Simulation summary

Within r2SCAN, Br6CsGeSc (#149) (remark: without LO-TO splitting) is found to have a highest optical phonon frequency at Γ of 253 1/cm. Within PBEsol, HgCd3Se2Te2 (Cmm2) (remark: without LO-TO splitting) is found to have a highest optical phonon frequency at Γ of 175 1/cm. Within r2SCAN, Ag2F6Pt (#148) (strained +1.5% in shear between [1-100] and [0001]) (remark: without LO-TO splitting) is found to have a highest optical phonon frequency at Γ of 573 1/cm. Cr2Rh9W (#164) was studied in PET-OMat-S (machine-learned potential) (remark: without LO-TO splitting), where its highest optical phonon frequency at Γ equals 247 1/cm. ordered ScSb0.5As0.5 (#166) was studied in LDA (remark: without LO-TO splitting), where its highest optical phonon frequency at Γ equals 262 1/cm. Within CHGNet 0.3.0 (machine-learned potential), F6FeTa (#225) (-2% [001] uniaxial strain) (remark: without LO-TO splitting) is found to have a highest optical phonon frequency at Γ of 478 1/cm. Mg2O4Si (#164) (+2.4% [11-20] uniaxial strain) was studied in r2SCAN (remark: without LO-TO splitting), where its highest optical phonon frequency at Γ equals 980 1/cm. Experiment gives unstrained Mg2O4Si (Fd-3m) a highest zone-centre phonon of 834 cm⁻¹ (Raman). Within PET-OMAD-S+D3(BJ) (machine-learned potential), Ag2S3SeSnZn (#8) (remark: without LO-TO splitting) is found to have a highest optical phonon frequency at Γ of 337 1/cm. Within SevenNet-0+D3(BJ) (machine-learned potential), Br3ClS4Ti2 (#1) (constrained to the Hf2S4Br3Cl lattice) (remark: without LO-TO splitting) is found to have a highest optical phonon frequency at Γ of 549 1/cm. Ga2Se2Te (#109) (biaxially strained by +1.5% in the (100) plane) was studied in PBEsol (remark: without LO-TO splitting), where its highest optical phonon frequency at Γ equals 280 1/cm. Within SevenNet-l3i5 (machine-learned potential), K6Hg3O (C2/m) (remark: without LO-TO splitting) is found to have a highest optical phonon frequency at Γ of 261 1/cm. Within PBEsol, CdHg2Se5Zn2 (#160) (constrained to the CdHg2Zn2S5 lattice) (remark: without LO-TO splitting) is found to have a highest optical phonon frequency at Γ of 270 1/cm. Within PBEsol, BiPd3 (#59) (constrained to the Pd3Sn lattice) (remark: without LO-TO splitting) is found to have a highest optical phonon frequency at Γ of 211 1/cm. C4Hf2MoZr (#47) was studied in PET-OMat-S (machine-learned potential) (remark: without LO-TO splitting), where its highest optical phonon frequency at Γ equals 673 1/cm. Ag4BaSb2 (#166) (constrained to the SrAg4Sb2 lattice) was studied in MACE-MPA-0 (machine-learned potential) (remark: without LO-TO splitting), where its highest optical phonon frequency at Γ equals 132 1/cm. Ba2CrO6Sb (#225) (biaxially strained by +0.75% in the (111) plane) was studied in PBE0 (remark: without LO-TO splitting), where its highest optical phonon frequency at Γ equals 753 1/cm.